| formula | space group | case | method | remark | result | measured |
|---|---|---|---|---|---|---|
| monoclinic ordered In<sub>0.25</sub>Ga<sub>0.25</sub>Al<sub>0.5</sub>Sb | Cm | - | GGA-PBEsol | without LO-TO splitting | top zone-centre optical mode 310 cm⁻¹ | - |
| 1T-PtS<sub>2</sub> | P-3m1 | at 1.5 GPa | HSE06+D3(BJ) | - | atomic volume 16.3 A^3/atom | PtS2 (P-3m1) at ambient pressure: volume 18.26 Å³/atom (diffraction) |